First-principles data

trigonal CoAgNi intermetallic (P3m1, No. 156) (-0.75% uniaxial strain along [0001]) was studied in GGA-PBEsol (remark: doubtful), where its magnetic moment equals 0.00 μB per atom.
Within GGA-PBE, Pb2TiRuO6 (Pmm2) is found to have a magnetic moment of 0.10 μB per atom.
monoclinic MnPS3 (C2/m, No. 12) (+1.5% uniaxial strain along [010]) was studied in r2SCAN meta-GGA, where its magnetic moment equals 0.00 μB per atom.
Within GGA-PBE, tetragonal Fe2Co2PtNi intermetallic (P4mm, No. 99) is found to have a magnetic moment of 1.67 μB per atom.
hexagonal Co4GeTi (P-6m2, No. 187) was studied in DFT-LDA, where its magnetic moment equals 0.00 μB per atom.
Within GGA-PBEsol, tetragonal CaFe2As2 (calcium iron arsenide) (I4/mmm, No. 139) (on the lattice of BaFe2As2) is found to have a magnetic moment of 1.05 μB per atom.
Within GGA-PBEsol, FeCo2Pt (Pmm2) (+2.4% uniaxial strain along [010], other dimensions held) is found to have a magnetic moment of 1.58 μB per atom.
monoclinic Na2Ti7Mn2O19 (sodium titanium manganese oxide) (C2/m, No. 12) was studied in PBE+U, where its magnetic moment equals 0.00 μB per atom.
Within DFT-LDA, monoclinic VPtTe4 (vanadium platinum telluride) (C2/m, No. 12) (-0.75% uniaxial strain along [001]) is found to have a magnetic moment of 0.24 μB per atom.
Mn5CdTe (P4/mmm) was studied in WC, where its magnetic moment equals 0.00 μB per atom.
Within GGA-PBEsol, monoclinic Ti3CrCN3 (Cm, No. 8) (-3% uniaxial strain along [001], other dimensions held) is found to have a magnetic moment of 0.19 μB per atom.
Fe3Ni2 (C2/m) was studied in r2SCAN meta-GGA, where its magnetic moment equals 1.96 μB per atom. Experimentally, Fe0.6Ni0.4 (alloy, Fm-3m) has a saturation moment per atom of 1.78 μB (magnetisation).
orthorhombic TaTi2VO8 (tantalum titanium vanadium oxide) (Pmmm, No. 47) was studied in r2SCAN meta-GGA, where its magnetic moment equals 0.16 μB per atom.
Within GGA-PBEsol, corundum V2O3 (R-3c, No. 167) is found to have a magnetic moment of 0.43 μB per atom.
Within r²SCAN+rVV10, V2TaNbO8 (Pm) (spins alternating (010) planes) is found to have a magnetic moment of 0.00 μB per atom.
Within RPBE, trigonal FeCoNi intermetallic (P3m1, No. 156) (+3.6% shear strain between [0001] and [1-100]) is found to have a magnetic moment of 1.64 μB per atom. Experiment gives unstrained Fe0.3333Co0.3333Ni0.3333 (alloy, Fm-3m) a saturation moment per atom of 1.7 μB (5 K, SQUID magnetometry).
Within r2SCAN meta-GGA, triclinic Li4Fe5Sb3O16 (P1, No. 1) is found to have a magnetic moment of 0.18 μB per atom.
monoclinic VSnSe4 (vanadium tin selenide) (P2/m, No. 10) (+3.6% uniaxial strain along [001]) was studied in PBE+D3(BJ), where its magnetic moment equals 0.11 μB per atom.
Within vdW-DF-cx, V3Se4 (C2/m) (spins alternating (010) planes) is found to have a magnetic moment of 0.00 μB per atom.
tetragonal BaMnSb2 (barium manganese antimonide) (I4/mmm, No. 139) (+0.75% uniaxial strain along [110]) was studied in GGA-PBEsol, where its magnetic moment equals 0.00 μB per atom.
cubic Ba2RuSnO6 (barium ruthenium tin oxide) (Fm-3m, No. 225) (at 6 GPa) was studied in r2SCAN meta-GGA, where its magnetic moment equals 0.20 μB per atom.
An atomically thin sheet of CrGaS2Cl2 was studied in GGA-PBEsol, where its magnetic moment equals 0.50 μB per atom.
Within GGA-PBEsol, rhombohedral CrHfCN (R3m, No. 160) (remark: not the ground state) is found to have a magnetic moment of 0.56 μB per atom.
rhombohedral CrNbCSi (R3m, No. 160) (+2% biaxial strain in the (0001) plane) was studied in LAK, where its magnetic moment equals 0.50 μB per atom.
fct CoPt was studied in GGA-PBEsol, where its magnetic moment equals 1.10 μB per atom. Experimentally, it has a net moment of 1.2 μB/atom.
trigonal IrRhCo2 intermetallic (P3m1, No. 156) was studied in vdW-DF-cx, where its magnetic moment equals 0.81 μB per atom.
hexagonal LaCrGe3 (lanthanum chromium germanide) (P63/mmc, No. 194) (-3% uniaxial strain along [11-20]) was studied in GGA-PBEsol, where its magnetic moment equals 0.27 μB per atom. When unstrained LaCrGe3 (hexagonal, P63/mmc) is measured, the saturation moment per atom is 0.25 μB.
monoclinic Mn2CoNi intermetallic (P2/m, No. 10) was studied in GGA-PBE (remark: not the ground state; doubtful), where its magnetic moment equals 1.66 μB per atom.
Within rev-vdW-DF2, MgP2TiTe6 (C2) (remark: not the ground state) is found to have a magnetic moment of 0.05 μB per atom.
tetragonal MgVPCl (P4/mmm, No. 123) (-1.5% biaxial strain in the (001) plane) was studied in LDA (VWN), where its magnetic moment equals 0.00 μB per atom.
Within GGA-PBE, hexagonal Fe2SnSi (iron tin silicide) (P-6m2, No. 187) is found to have a magnetic moment of 0.61 μB per atom.
Within GGA-PBE, LiFeP2O7 (P21) (spins ferromagnetic) (remark: doubtful) is found to have a magnetic moment of 0.45 μB per atom.